{"formula": "ordered GaTe0.5Se0.5", "sg": "R3m", "xc": "HSEsol", "remark": "doubtful: the step to a band edge, which was taken from another method's bands, may not hold here", "theoretical smallest direct gap [eV]": 0.744, "observed": "GaTe0.5Se0.5 (alloy, monoclinic, C2/m): band gap 1.8 eV (nanostructure, photoluminescence)"}
{"formula": "B1 strontium monoselenide", "xc": "DFT-r2SCAN", "theoretical smallest direct gap [eV]": 3.237, "observed": "smallest direct gap 4.47 eV (NaCl structure, 2 K, at X)"}
{"formula": "TiO2", "sg": "P6222", "case": "+2% biaxial strain in the (10-10) plane", "xc": "GW (G₀W₀@PBE)", "theoretical smallest direct gap [eV]": 5.402, "observed": "unstrained TiO2 (anatase, I41/amd): smallest direct gap 3.5 eV"}
{"formula": "Pb3CaI8", "case": "sheet, under an in-plane biaxial strain of +3%", "xc": "PBE+D3(BJ)", "theoretical smallest direct gap [eV]": 3.017}
{"formula": "LiCsSO", "sg": "P3m1", "xc": "GW (G₀W₀@PBE)", "theoretical smallest direct gap [eV]": 2.478}
{"formula": "WMoO4", "sg": "P-3m1", "xc": "HSE06@PBE", "theoretical smallest direct gap [eV]": 2.010}
{"formula": "ordered W0.5Mo0.5Se2", "case": "sheet, in-plane uniaxial ε = +3.6%, ⊥ shortest lattice translation, other dimensions kept constant", "xc": "DFT-PBE", "theoretical smallest direct gap [eV]": 1.412}
{"formula": "monoclinic soda ash", "case": "(100) in-plane biaxial strain of +2.4%", "xc": "DFT (LDA)", "theoretical smallest direct gap [eV]": 3.466}
{"formula": "ZrHfPbBaO6", "sg": "Pmmm", "xc": "HSE06@PBE", "theoretical smallest direct gap [eV]": 4.958}
{"formula": "cubic strontium titanium oxide", "xc": "PBEsol+U", "theoretical smallest direct gap [eV]": 2.545, "observed": "smallest direct gap 3.75 eV (perovskite, ellipsometry)"}
{"formula": "LuScO3", "sg": "P3m1", "xc": "DFT-HSE06", "theoretical smallest direct gap [eV]": 5.821}
{"formula": "AlScYN3", "sg": "P3m1", "xc": "PBE0", "theoretical smallest direct gap [eV]": 3.358}
{"formula": "Hf3ZrO8", "sg": "P-4m2", "case": "+2.4% biaxial strain in the (001) plane, other dimensions held", "xc": "GW (G₀W₀@PBE)", "theoretical smallest direct gap [eV]": 5.629}
{"formula": "Ga3InCu4O8", "sg": "P-3m1", "xc": "DFT-PBE", "theoretical smallest direct gap [eV]": 1.002}
{"formula": "La2ZnP2Te", "sg": "P-6m2", "case": "(0001) in-plane biaxial strain of +0.75%", "xc": "PBE0@PBE", "theoretical smallest direct gap [eV]": 3.169}
{"formula": "ZrSiC2", "sg": "R3m", "xc": "HSE06@PBE", "theoretical smallest direct gap [eV]": 1.809}
{"formula": "Al2GaN3", "sg": "P3m1", "xc": "PBE+D3", "theoretical smallest direct gap [eV]": 2.975, "observed": "Al2GaN3 (alloy, P63mc): band gap 4.87 eV (film, optical transmittance and reflectance)"}
{"formula": "Zn2Mg2Se3Te", "sg": "Pm", "xc": "vdW-DF", "theoretical smallest direct gap [eV]": 1.347}
{"formula": "high-temperature clinoenstatite (magnesium metasilicate)", "case": "(010) in-plane biaxial strain of +1%", "xc": "HSE06@PBE", "theoretical smallest direct gap [eV]": 6.501, "observed": "unstrained MgSiO3 (enstatite, Pbca): band gap 8.8 eV (300 K, normal-incidence specular reflectance)"}
{"formula": "ordered In0.5Ga0.5S", "sg": "P-3m1", "case": "(0001) in-plane biaxial strain of +0.75%", "xc": "HSE06@PBE", "theoretical smallest direct gap [eV]": 1.630}
{"formula": "ordered Ge0.25Si0.75O2", "sg": "C2/m", "case": "uniaxial ε_[001] = +2%, ε⊥ = 0", "xc": "DFT-r2SCAN", "theoretical smallest direct gap [eV]": 4.754}
{"formula": "SnTiBa2O6", "sg": "Fm-3m", "xc": "mBJ", "theoretical smallest direct gap [eV]": 3.484}
{"formula": "ordered Si2.5Ge0.5N4", "sg": "Pm", "case": "(001) in-plane biaxial strain of +1.5%", "xc": "DFT-r2SCAN", "theoretical smallest direct gap [eV]": 4.683}
{"formula": "ordered Ge0.25Si0.75", "sg": "P2/m", "xc": "HSE06@PBE", "theoretical smallest direct gap [eV]": 0.964}